Compound, Symmetry, Case, Functional, Result, experiment
Y₂Pd₃PtAl₂, "P3m1, no. 156", -, r2SCAN meta-GGA, spectral width of the indefinite-permittivity range 0.00 eV; mean imaginary part of the interband dielectric function from 800 to 2500 nm 34, -
Sr4Fe2WMoO12, P-1, -, r2SCAN+U, iron 3d occupation number per atom 5.7; barycentre of the filled part of the Fe 3d band referenced to the valence band edge Ev -6.92 eV; tungsten 5d occupation number per atom 3.0; barycentre of the filled part of the W 5d band referenced to the valence band edge Ev -6.41 eV; molybdenum 4d occupation number per atom 3.7; barycentre of the filled part of the Mo 4d band referenced to the valence band edge Ev -4.47 eV, -
Ir₂Si₃, "P6₃/mmc, no. 194", -, r2SCAN meta-GGA, spectral width of the indefinite-permittivity range 0.00 eV; mean imaginary part of the interband dielectric function from 800 to 2500 nm 24, -
La₁₂Ni₅In, "Immm, no. 71", -, r2SCAN meta-GGA, 5d-projected local density of states at the Fermi level per eV per lanthanum atom 0.90; 4f-projected local density of states at the Fermi level per eV per lanthanum atom 0.095; 3d-projected local density of states at the Fermi level per eV per nickel atom 0.23; 5s-projected local density of states at the Fermi level per eV per indium atom 0.050; 5p-projected local density of states at the Fermi level per eV per indium atom 0.46, -
LaCr₂C₂, "I4/mmm, no. 139", -, r2SCAN meta-GGA, first-neighbor distance r(Cr–C) 2.03 angstrom; first-neighbor distance r(La–C) 2.97 angstrom, -
Sc₂Co₂₁B₆, "Fm-3m, no. 225", -, r2SCAN with spin–orbit coupling, orbital contribution to the Sc magnetic moment with spins oriented along the a axis -0.007 μ_B, -
Ga₂BiP, "I-42d, no. 122", -, r2SCAN+rVV10, shear elastic modulus 39.1 GPa; elastic modulus (E) 97.2 GPa; Poisson's coefficient ν 0.24; density 6.30 g/cm³; hydrostatic bulk modulus 63.4 GPa; A^U 0.48, -
Hf₂Cu₂Al, "P4/mbm, no. 127", -, r2SCAN meta-GGA, average Bader volume per Hf atom 14.8 Å^3; average Bader volume per Cu atom 19.0 Å^3; average Bader volume per Al atom 15.2 Å^3, -
TaPdAu, Imm2, -, r2SCAN meta-GGA, ratio of absorption cross-section to particle volume for a small sphere suspended in water at wavelengths of 400 to 700 nm 13 μm²/μm³; ratio of absorption cross-section to particle volume for a small sphere suspended in water at wavelengths of 700 to 1350 nm 4.3 μm²/μm³, -
Y₃Ni₂Sn₄, "C2/m, no. 12", -, r2SCAN meta-GGA, interband contribution to ε2 at 0.5 eV 61; interband contribution to ε2 at 0.75 eV 35; interband contribution to ε2 at 1 eV 26; interband contribution to ε2 at 1.25 eV 26; interband contribution to ε2 at 1.5 eV 22; interband contribution to ε2 at 2 eV 11, -
Li2V(AsO4)(CO3), P21/m, -, r2SCAN meta-GGA, first-neighbor distance r(C–O) 1.25 angstrom; first-neighbor distance r(As–O) 1.68 angstrom; first-neighbor distance r(V–O) 1.94 angstrom; first-neighbor distance r(Li–O) 1.99 angstrom, -
U₆Fe₁₆Si₇, "Fm-3m, no. 225", -, r2SCAN meta-GGA, density of states at the Fermi energy 0.90 per eV per atom, -
VCo₃Zn₂, "Cmmm, no. 65", -, r2SCAN meta-GGA, net magnetic moment μ 0.00 μ_B/atom, -
Cr(SeO₃)F, "P-1, no. 2", -, r2SCAN+U, chromium 3d occupation number per atom 4.0; barycentre of the filled part of the Cr 3d band referenced to the valence band edge Ev -2.34 eV; selenium 4p occupation number per atom 2.1; barycentre of the filled part of the Se 4p band referenced to the valence band edge Ev -5.23 eV; oxygen 2p occupation number per atom 4.9; barycentre of the filled part of the O 2p band referenced to the valence band edge Ev -3.28 eV, -
Sr3Au3Si, C2/m, -, r2SCAN meta-GGA, ⟨q_Bader⟩(Sr) 1.39 e; ⟨q_Bader⟩(Au) -1.30 e; ⟨q_Bader⟩(Si) -0.29 e, -
RhPt2Cu, Cmmm, -, r2SCAN meta-GGA, average Bader volume per Rh atom 13.6 Å^3; average Bader volume per Pt atom 16.2 Å^3; average Bader volume per Cu atom 10.2 Å^3, -
Fr₂TlEuF₆, "Fm-3m, no. 225", -, r2SCAN meta-GGA, size of the spin moment per europium atom with spin-orbit interaction included 5.86 μ_B, -
KBe₂(BO₃)F₂, "R-3c, no. 167", -, r2SCAN meta-GGA, mean atomic volume 11.6 Å³/atom, "volume = 11.75 Å³/atom (291 K, diffraction)"
Sc3NbNi8, R3m, -, r2SCAN meta-GGA, bare Drude plasma energy 2.39 eV; smallest eigenvalue of the unscreened plasma frequency tensor 2.05 eV; lowest plasmon energy 9.83 eV; quasi-static Q_LSPR (−ε1/ε2) at 633 nm 0.70; fraction of incident sunlight absorbed by an opaque specimen 34 %; VLT (10 nm film) 22 %, -
Mg₅In₄, "I4/mmm, no. 139", -, r2SCAN meta-GGA, average Bader volume per Mg atom 10.3 Å^3; average Bader volume per In atom 38.7 Å^3, -
Pd₈Cu₂Te, "C2/m, no. 12", -, r2SCAN meta-GGA, palladium 4d occupation number per atom 9.4; band center ε_4d − EF of occupied Pd states -2.57 eV; copper 3d occupation number per atom 9.8; band center ε_3d − EF of occupied Cu states -2.00 eV; tellurium 5s occupation number per atom 1.7; band center ε_5s − EF of occupied Te states -12.72 eV, -
Li2IBr, P3m1, -, r2SCAN+rVV10, electron density-of-states effective mass 0.40 m_e; 300 K effective density of conduction-band states NC 6.4e+18 cm^-3; gap to the next-higher conduction band 1.73 eV; hole effective mass 1.6 m_e; hole density-of-states effective mass 4.0 m_e; 300 K effective density of valence-band states NV 2e+20 cm^-3, -
Ti₃IrN, "Pm-3m, no. 221", Ir-193 Moessbauer spectrometry, r2SCAN meta-GGA, iridium isomer shift referenced to metallic iridium 1.20 mm/s; Mössbauer quadrupole splitting of iridium 0.00 mm/s, -
Ca₅Cu₆O₁₂, "P2/c, no. 13", -, r2SCAN meta-GGA, net magnetic moment μ 0.00 μ_B/atom, -